DFT results

Formula	Space group	Functional	Bulk modulus K [GPa]	expt.
NaLiLa6Co4Zn2B4	P4mm	r2SCAN+rVV10	42	-
Ni₃Pt₅	P3̄m1	r2SCAN meta-GGA	236	-
Sc₆Hf₃C₆Sb₂	P3̄1m	r2SCAN meta-GGA	120	-
NdMnTi₂O₆	P4₂/nmc	r2SCAN meta-GGA	207	-
B₁₄As₃P₁₁	P4̄m2	r2SCAN+rVV10	165	-
trigonal BaSi₂	-	r2SCAN meta-GGA	55	BaSi2 (Pnma): bulk modulus 27.9 GPa
MnRhPdGa	P2₁/m	r2SCAN meta-GGA	174	-
ZrPd₃	Pm3̄m	DFT (PBEsol)	197	-
Ca7Cd2Se3S6	P-3m1	r2SCAN+rVV10	64	-
BN	R3m	r2SCAN meta-GGA	392	BN (cubic, F-43m): bulk modulus 369 GPa
Be3Ge2SiAs6	Fdd2	r2SCAN+rVV10	81	-
Li₂PtAl	F4̄3m	r2SCAN meta-GGA	91	-
Y₂Sc₂SnSiO	C2/m	r2SCAN meta-GGA	92	-
Sr₈Ca₈Y₇Ru₈O₄₅(BO₃)	P1	r2SCAN meta-GGA	137	-
Cu₄Si	P2₁3	r2SCAN meta-GGA	164	-
Pt₂SbTe₃	P1̄	r2SCAN meta-GGA	50	-
Ti₃W₄C₇	P6₃/mmc	r2SCAN meta-GGA	341	-
Hf₂ZrO	Cc	r2SCAN meta-GGA	152	-
BaNb₈O₁₄	P3̄m1	r2SCAN meta-GGA	210	-
ScFe4Co3	P4/mmm	r2SCAN meta-GGA	156	-
CaHf₄N₆	P2/m	r2SCAN meta-GGA	158	-
Al₃MoO₆	R3	r2SCAN+U	234	-
Mg₂₅Al₂O₂₈	R3̄m	r2SCAN meta-GGA	164	-
In₂Rh₂O₇	Fd3̄m	r2SCAN meta-GGA	215	-
TaPt₅Zn	P4/mmm	r2SCAN meta-GGA	214	-
Li₂Ti₉N₁₂	C2/m	DFT (PBEsol)	157	-
NiMn₂TiO₆	R3̄	r2SCAN+U	190	-
MgVO₂	P2/m	r2SCAN meta-GGA	177	-
CaLaScHfO₆	Pc	r2SCAN meta-GGA	169	-
AlTiO3	R-3	r2SCAN meta-GGA	237	-
RhB	P6₃/mmc	r2SCAN meta-GGA	295	-
K₃GdSc₂O₆	C2/m	r2SCAN meta-GGA	99	-